We ran PW91 on K5AgS3 (space group P-62m) and found that its formation enthalpy is -0.85 eV per atom.
When trigonal AuInSe$_{2}$ (space group P3m1) is calculated with PW91, the formation enthalpy is -0.28 eV per atom.
We ran MACE-MPA-0 (machine-learned potential) on monoclinic ZrNb$_{2}$MoN$_{4}$ (space group Cm) and found that its formation enthalpy is -0.91 eV per atom.
We ran vdW-DF-cx on NbMo3S6Se2 (space group Pm) (remark: doubtful: it includes the strain energy of another functional's geometry) and found that its formation enthalpy is -1.06 eV per atom.
We ran PET-MAD-S 1.6 (machine-learned potential) on tetragonal Al$_{5}$InN$_{6}$ (space group P4/mmm) and found that its formation enthalpy is -1.10 eV per atom.
We ran rSCAN on half-Heusler TiNiSb and found that its formation enthalpy is -0.56 eV per atom.
Experiment gives ZrO2 (α, P21/c) a formation enthalpy of -1097.5 kJ/mol (298 K). When t-zirconium(IV) oxide is calculated with optB86b-vdW (remark: doubtful: it includes the strain energy of another functional's geometry), the formation enthalpy is -3.68 eV per atom.
We ran PET-OMat-S (machine-learned potential) on monoclinic PtNi$_{3}$Ge$_{2}$Si$_{2}$ (space group Pm) and found that its formation enthalpy is -0.42 eV per atom.
We ran PET-MAD-S 1.6 (machine-learned potential) on rhombohedral Pb$_{5}$C$_{4}$Ge (space group R3m) and found that its formation enthalpy is 1.26 eV per atom.
We ran MACE-MPA-0 (machine-learned potential) on trigonal MgCdZn$_{2}$Se$_{4}$ (space group P3m1) and found that its formation enthalpy is -0.82 eV per atom.
When tetragonal CaIn$_{2}$Te$_{4}$ (space group I$\bar{4}$) is calculated with WC, the formation enthalpy is -0.57 eV per atom.
We ran SCAN on monoclinic ZrSnSe$_{4}$ (space group P2/m) (remark: doubtful: it includes the strain energy of another functional's geometry) and found that its formation enthalpy is -0.87 eV per atom.
We ran PBE on Ta2PSbS2 (space group Cm) and found that its formation enthalpy is -0.61 eV per atom.
We ran AM05 on monoclinic TiPdTe$_{2}$S$_{2}$ (space group P2/m) (remark: doubtful: it includes the strain energy of another functional's geometry) and found that its formation enthalpy is -0.51 eV per atom.
When Ge4SSe3 (space group P4/mmm) is calculated with r2SCAN, the formation enthalpy is -0.13 eV per atom.
When hexagonal Ca$_{3}$TiCAs$_{2}$ (space group P$\bar{6}$m2) is calculated with r2SCAN, the formation enthalpy is -0.56 eV per atom.
When tetragonal InAgSn$_{2}$O$_{6}$ (space group I$\bar{4}$2m) is calculated with rSCAN (remark: doubtful: it includes the strain energy of another functional's geometry), the formation enthalpy is -1.47 eV per atom.
We ran PBE on orthorhombic ScYAlN$_{3}$ (space group Imm2) (remark: doubtful: it includes the strain energy of another functional's geometry) and found that its formation enthalpy is -1.40 eV per atom.
We ran MACE-MPA-0 (machine-learned potential) on cubic PdAu$_{2}$Sn (space group F$\bar{4}$3m) and found that its formation enthalpy is -0.19 eV per atom.
When rhombohedral iron palladium (space group R$\bar{3}$m) is calculated with r2SCAN, the formation enthalpy is -0.03 eV per atom.
We ran MACE-MPA-0 (machine-learned potential) on LaCuTi2O6 (space group P4/mmm) and found that its formation enthalpy is -2.78 eV per atom.
Experimentally, MgO (NaCl type, Fm-3m) has a formation enthalpy of -601.7 kJ/mol (298 K). We ran rVV10 on cubic magnesium monoxide (space group Pm$\bar{3}$n) and found that its formation enthalpy is -2.76 eV per atom.
When Ir4SiGe3 (space group Cm) is calculated with r2SCAN+rVV10, the formation enthalpy is -0.32 eV per atom.
We ran PBEsol on tetragonal Li$_{2}$TiWO$_{6}$ (space group P4/mmm) and found that its formation enthalpy is -2.40 eV per atom.
We ran r2SCAN on a sheet of TiSnSe$_{4}$ (remark: doubtful: it includes the strain energy of another functional's geometry) and found that its formation enthalpy is -0.78 eV per atom.
We ran LDA on LaSb3O8 (space group Cm) (remark: doubtful: it includes the strain energy of another functional's geometry) and found that its formation enthalpy is -1.87 eV per atom.
When CuCd4As3 (space group P-6m2) is calculated with PBEsol, the formation enthalpy is 0.14 eV per atom.
When In2AlGaO6 (space group Cm) is calculated with PBEsol (remark: doubtful: it includes the strain energy of another functional's geometry), the formation enthalpy is -1.96 eV per atom.
When TiAl3 (I4/mmm) is measured, the formation enthalpy is -148 kJ/mol (at 298 K, by direct reaction calorimetry). When orthorhombic titanium trialuminide (space group Pmm2) is calculated with PBE, the formation enthalpy is -0.25 eV per atom.
We ran PBE on orthorhombic TaSiC$_{2}$ (space group Pmm2) (remark: doubtful: it includes the strain energy of another functional's geometry) and found that its formation enthalpy is 0.44 eV per atom.
Experiment gives SiC (3C, F-43m) a formation enthalpy of -64 kJ/mol. We ran PBE on wurtzite carborundum (wurtzite starting geometry) (remark: doubtful: it includes the strain energy of another functional's geometry) and found that its formation enthalpy is -0.27 eV per atom.
When delafossite CuGaO2 (space group R-3m) is calculated with PBEsol, the formation enthalpy is -1.41 eV per atom.